DFT results

* BaMgO2 in #123: HISS calculated smallest direct gap 3.050 eV, shear modulus (Hill average) 54.56 GPa, Young's modulus (Hill average) 138.7 GPa, elastic constant C11 164.5 GPa, elastic constant C12 70.70 GPa, elastic constant C13 62.16 GPa
* SnZnSe2 in #156: HSE06+D3(BJ) calculated smallest direct gap 1.055 eV
* alpha-HgS, (11-20) plane strained biaxially by +1.5%: HSE06+D3 (remark: doubtful: two programs disagree under rev-vdW-DF2) calculated smallest direct gap 2.685 eV; vs measured: unstrained HgS (P3221): band gap 2.0 eV
* MgPbSn2Se4 in P2/m: r²SCAN0 calculated smallest direct gap 0.290 eV
* Zr3TiO8 in P-43m: DFT-PBEsol calculated smallest direct gap 3.414 eV
* ordered Si0.5Ge1.5N2O in #1, +4.5% biaxial strain parallel to (001), zero out-of-plane strain: GW (G0W0@HSE06) calculated smallest direct gap 5.109 eV
* Bi2Te3 in #164, +2% biaxial strain parallel to (0001), zero out-of-plane strain: PBE0 calculated smallest direct gap 1.625 eV; vs measured: unstrained Bi2Te3 (R-3m): smallest direct gap 0.18 eV
* Tl2BaCd2Se4 in #12, lattice parameters set to Cs2BaCd2Se4 values: B3LYP calculated smallest direct gap 2.723 eV
* SrCu2O2 in I41/amd: DFT (r2SCAN) calculated smallest direct gap 2.135 eV; vs measured: band gap 3.3 eV
* Li6PO5I in #216, (001) plane strained biaxially by +1%: GW (G0W0@HSE06) calculated smallest direct gap 8.294 eV
* CsK2Au3C6 in C2/m: DD-r²SCANH calculated smallest direct gap 4.028 eV
* GeCl2Br2 in #15, under 4.5 GPa: PBEsol+D3 calculated smallest direct gap 2.423 eV